{"formula": "CuNbO3", "sg": "C2/m", "xc": "PBE", "formation enthalpy [eV per atom]": -1.94}
{"formula": "LaYH6O6", "sg": "P-6", "case": "+1.2% biaxial strain in the (0001) plane", "xc": "r2SCAN", "calculated smallest valence-to-conduction band gap at the same k-point [eV]": 4.251}
{"formula": "MgZnSn₂O₆", "sg": "R3", "xc": "HSE06@PBE", "calculated smallest valence-to-conduction band gap at the same k-point [eV]": 3.622}
{"formula": "CsHg4As3", "sg": "P4/mmm", "xc": "LDA", "calculated bandgap energy [eV]": 0.00}
{"formula": "Mg₃CuO₄", "sg": "Pm3̄m", "case": "ε_biax = +1% in the (001) plane, all other strains zero", "xc": "r2SCAN", "remark": "doubtful", "strain energy [meV/atom]": 2.056}
{"formula": "WC-type NbN", "xc": "vdW-DF-cx", "remark": "without LO-TO splitting", "highest phonon wavenumber at q = 0 (without LO–TO splitting) [cm^-1]": 552}
{"formula": "Nb2CSn MAX phase", "sg": "P63/mmc", "xc": "PBE", "atomic volume [Å^3/atom]": 16.1}
{"formula": "Li₂ThN₂", "sg": "P3̄", "case": "at p = 6 GPa", "xc": "r2SCAN", "unit-cell parameter a [Å]": 6.323, "cell parameter along the c axis [Å]": 5.390, "mass per unit volume [g/cm3]": 7.313, "average nearest-neighbor distance [Å]": 2.060, "minimum first-shell distance around N [Å]": 1.966, "distance from N to its farthest first-shell neighbor [Å]": 2.079, "experimental value": "Li2ThN2 (P-3) at ambient pressure: a = 6.398, c = 5.547 Å, density 6.98 g/cm³ (X-ray density)"}
{"formula": "PbMgSSe", "sg": "P4/mmm", "xc": "PBEsol", "K0 [GPa]": 61}
{"formula": "MnFe₄Co₃", "sg": "Pm", "case": "uniaxial strain ∥ [001]: -1.5%, transverse dimensions constant", "xc": "PBEsol", "average DOS within approximately ±0.2 eV of the Fermi level [states/eV per atom]": 0.967, "spin polarization near EF [%]": 1.75, "maximum site-projected spin moment [μ_B]": 2.507, "strain energy [meV/atom]": 3.708, "stress along the uniaxial loading direction (positive for tension) [GPa]": -6.195}
{"formula": "WSSe", "sg": "P3m1", "xc": "GFN1-xTB (tight binding)", "atomic volume [Å^3/atom]": 17.9}
{"formula": "PdCoSi₄", "sg": "P4/mmm", "case": "ε_biax = +0.75% in the (001) plane", "xc": "PET-OMAD-S (machine-learned potential)", "lowest optical phonon frequency at Γ (imaginary shown as negative) [cm^-1]": 144.4}
{"formula": "InAl3O6", "sg": "Cm", "case": "-2.25% biaxial strain in the (100) plane", "xc": "PET-OMat-S (machine-learned potential)", "atomic volume [Å^3/atom]": 10.7}
{"formula": "Ge4S2TeSe", "sg": "Pm", "xc": "rVV10", "atomic volume [Å^3/atom]": 25.0}
{"formula": "TaMoN₂", "sg": "P6̄", "xc": "MACE-MPA-0 (machine-learned potential)", "atomic volume [Å^3/atom]": 10.9}
{"formula": "HgBe₂S₃", "sg": "P6₃mc", "xc": "PBE", "hole effective mass mh* harmonically averaged over directions [m_0]": 0.583, "arithmetic mean of the Voigt and Reuss shear moduli [GPa]": 37.90, "polycrystalline Young's modulus (Hill) [GPa]": 96.64, "elastic modulus C11 [GPa]": 109.4, "elastic modulus C12 [GPa]": 43.26}
{"formula": "Na2LiAlH6", "sg": "Fm-3m", "case": "+2% uniaxial strain along [110]", "xc": "PBEsol", "total (electronic + ionic) dielectric constant": 12.4}
{"formula": "GaInBN₃", "sg": "P3m1", "xc": "rev-vdW-DF2", "atomic volume [Å^3/atom]": 12.2}
{"formula": "K₂CoPdF₆", "sg": "P4/mmm", "xc": "PBEsol", "atomic volume [Å^3/atom]": 14.3}
{"formula": "Y₂C₂IBr", "case": "2D sheet, uniaxially strained in-plane by -3%, normal to a shortest lattice vector", "xc": "PBE", "remark": "doubtful: the k-mesh, or the interpolation on it, may be too coarse", "average DOS within approximately ±0.2 eV of the Fermi level [states/eV per atom]": 0.294}
{"formula": "MnSe", "sg": "R-3m", "case": "+2% biaxial strain in the (0001) plane, other dimensions held", "xc": "PBEsol+U", "remark": "doubtful: it includes the strain energy of another functional's geometry", "strain energy [meV/atom]": -0.547}
{"formula": "Fe₇Co₄Mn₃", "sg": "P4/mmm", "xc": "WC", "magnetic moment [μB/atom]": 2.01}
{"formula": "CuPt-ordered InGaP₂", "xc": "GLLB-SC", "hole effective mass mh* harmonically averaged over directions [m_0]": 0.218}
{"formula": "W₂CoNi", "sg": "Pmmm", "xc": "PBEsol", "average DOS within approximately ±0.2 eV of the Fermi level [states/eV per atom]": 0.677, "average vF [10⁵ m/s]": 3.784}
{"formula": "CsCl-type LaAg", "sg": "Pm-3m", "xc": "LDA", "calculated bandgap energy [eV]": 0.00, "experimental value": "band gap 0 eV (a metal, no gap)"}
{"formula": "Au2P3", "sg": "C2/m", "case": "at 3 GPa", "xc": "PBE", "unit-cell parameter a [Å]": 5.862, "lattice parameter b [Å]": 14.49, "cell parameter along the c axis [Å]": 4.686, "mass per unit volume [g/cm3]": 8.581, "average nearest-neighbor distance [Å]": 2.260, "minimum first-shell distance around Au [Å]": 2.343, "experimental value": "Au2P3 (C2/m): a = 5.863, b = 14.439, c = 4.674 Å (X-ray diffraction, on the paper's own axes)"}
{"formula": "SrAl₂Si₂", "sg": "P3̄m1", "xc": "r2SCAN", "formation enthalpy [eV per atom]": -0.36}
{"formula": "Ta₃VO₁₀", "sg": "Amm2", "case": "applied [001]–[100] shear of +1.5%", "xc": "PBEsol", "remark": "without LO-TO splitting", "highest phonon wavenumber at q = 0 (without LO–TO splitting) [cm^-1]": 1015}
{"formula": "AgPbSn", "sg": "Fmmm", "xc": "LDA", "atomic volume [Å^3/atom]": 23.7}
{"formula": "In7P6As", "sg": "R3m", "case": "-0.8% biaxial strain in the (0001) plane", "xc": "PBEsol", "ε⊥ (normal to the (0001) plane) [%]": 0.492}
{"formula": "SnSi₃Ge₄", "sg": "P4̄m2", "xc": "TPSS", "remark": "doubtful: it includes the strain energy of another functional's geometry", "configurational energy (I212121 ordering taken as zero) [meV/atom]": 7.171}
{"formula": "HfZr₃O₈", "sg": "R3̄m", "case": "at p = 5 GPa", "xc": "PBE", "unit-cell parameter a [Å]": 3.589, "cell parameter along the c axis [Å]": 35.17, "mass per unit volume [g/cm3]": 7.365, "average nearest-neighbor distance [Å]": 2.195, "minimum first-shell distance around Zr [Å]": 2.199, "distance from Zr to its farthest first-shell neighbor [Å]": 2.204}